Computed values

Compound	Symmetry	Theory	Remark	net magnetic moment μ [μB per atom]	measured
Ti2NaO4	Cmcm	r2SCAN meta-GGA	-	0.00	-
VGa2La2O7Br	P4bm	r²SCAN+U	-	0.00	-
Sn4Nb	P4/mmm	r2SCAN meta-GGA	-	0.00	-
Ba3Dy2O9B2	P63/mmc	r2SCAN meta-GGA	4f moments left out	0.00	-
Co2ZrSi2	I4/mmm	DFT (PBE)	-	0.00	-
CoZnSe2	P-4m2	r2SCAN meta-GGA	-	0.00	-
Ni2B7P11	Imm2	DFT (PBE)	-	0.00	-
MoCoCs2Cl6	P2/c	r²SCAN+U+rVV10	-	0.00	-
Hf5Fe2O13	Cm	DFT (PBE)	-	0.00	-
Au7KRb2	Cmmm	r2SCAN meta-GGA	-	0.00	-
Y3Ir2PdSn3	P-62m	r2SCAN meta-GGA	-	0.00	-
Ti3As2Se	P63/mmc	r2SCAN meta-GGA	-	0.00	-
ZrCl3	Cmcm	r²SCAN+D4	-	0.00	-
K2HfZr3O9	P21/m	r2SCAN meta-GGA	-	0.00	-
CeB6	Pm-3m	r2SCAN meta-GGA	the magnetic order is undecided	0.00	-
AuMnF6	P-1	r²SCAN+U	-	0.00	-
LiBaLuS3	Cmcm	r2SCAN meta-GGA	-	0.00	-
TcMoCl7	P21/c	r²SCAN+U+rVV10	-	0.00	-
Sb2N2H6Cl10	P1	r²SCAN+D4	-	0.00	-
Co3Mn3SiAs2	P-62m	DFT (PBE)	-	1.17	-
VBO3	P6322	DFT (PBE)	-	0.40	VBO3 (R-3c): net moment = 0.362 μB/atom (from static magnetisation)
NiVAs	Pnma	r2SCAN meta-GGA	-	0.00	-
Bi2ZnYLi	P63/mmc	r2SCAN meta-GGA	-	0.00	-
UFe2O6	P42/mnm	r2SCAN meta-GGA	-	0.00	-
TaNb4OsSi2	I4/mcm	DFT (PBE)	-	0.00	-
KN3	P2/m	r²SCAN+rVV10	-	0.00	-
LuTeF	Pnma	r²SCAN+rVV10	-	0.00	-
V2Li3O5	P1	r²SCAN+U	-	0.00	-
TiCCl5F3	P-1	r²SCAN+rVV10	-	0.00	-
PtZrGe	F-43m	r2SCAN meta-GGA	-	0.00	-
OsK2Br4F2	I4/mmm	r²SCAN+rVV10	-	0.00	-
AuCu	Imma	r2SCAN meta-GGA	-	0.00	-